DFT results

According to HSE06, a neutral C vacancy in MgV4AlC2 (space group P-6m2) (32-atom cell, from the pure elements) (remark: doubtful: it includes the strain energy of another functional's geometry) has an E_f of 3.07 eV.
At the PBEsol level, orthorhombic PdGa3 (space group Cmcm, #63) shows an enthalpy of formation of -0.38 eV per atom.
At the vdW-DF-cx level, orthorhombic Ga2BN2P (space group Imm2, #44) shows a directional harmonic mean hole mass ⟨1/mh*⟩⁻¹ of 0.349 m₀.
At the r²SCAN level, a Zr substitutional on Sc (ZrSc) in monoclinic ScIn2GaN4 (space group Cm, #8) (1/4 substitution) shows a substitution energy E_sub of 1.61 eV.
According to HSE06, the (010) facet of orthorhombic Cs2CaClI3 (space group Immm, #71) (15.1 Å thick film) has an average distance from each atom to its closest neighbor of 3.224 Å, a separation of the film's two opposite outermost atomic planes of 12.79 Å and a smallest interatomic separation of 2.706 Å.
According to r²SCAN, a neutral C vacancy defect (VC) (site 1 of 2) in monoclinic Y8C4Bi (space group C2/m, #12) (simulation box of 26 atoms) has an average outward movement of the atoms coordinating the defect site of 0.105 Å and a maximum host-atom displacement of 0.209 Å.
At the r2SCAN+D3(BJ) level, a neutral S vacancy defect (VS) (site 1 of 4) in trigonal TiPtS4 (space group P-3m1, #164) (36 atoms per supercell, pure elements as reference) shows an E_f of 2.43 eV.
According to HSE06, the (110) facet of tetragonal V5Cr3 (space group P4/mmm, #123) (8.2 Å thick film) has a density of states within about 0.2 eV of the Fermi energy of 0.656 states/eV per atom.
According to r²SCAN, the (001) surface of B19 VPt (space group Pmma) (14.2 Å film) has a density of states within about 0.2 eV of the Fermi energy of 1.127 states/eV per atom.
At the PBEsol level, a (10-10) thin film of Y3CuAl5 (~12 Å thick, indexed on the ordered crystal's axes) shows a work function Φ of 3.40 eV.
According to PBEsol, the (100) surface of CsAgBr2 (space group P4/nmm) (10.4 Å film) has an ionization potential of 5.36 eV.
According to r²SCAN, the (10-11) facet of rhombohedral LiSnAs (space group R-3m, #166) (3.6 Å thick film) (remark: doubtful: it includes the strain energy of another functional's geometry) has a surface formation energy of 0.45 J m-2.
At the PBEsol level, hexagonal La3Pt2NiIn3 (space group P-62m, #189) shows a density of states within about 0.4 eV of the Fermi energy of 0.682 states/eV per atom.
According to SOGGA, rhombohedral Sr2ScBiO6 (space group R-3, #148) has a V/N of 13.7 A^3/atom.
At the PET-MAD-S 1.6 (machine-learned potential) level, hexagonal SrCaSn (space group P-62m, #189) shows a V/N of 35.1 A^3/atom. In experiments on SrCaSn (Pnma), the volume is 35.12 Å³/atom (diffraction).
At the PBEsol level, tetragonal LaFeCN (space group P4/nmm, #129) shows a frequency of the lowest Γ-point optical mode (negative values denote imaginary frequencies) of 113.5 cm^-1.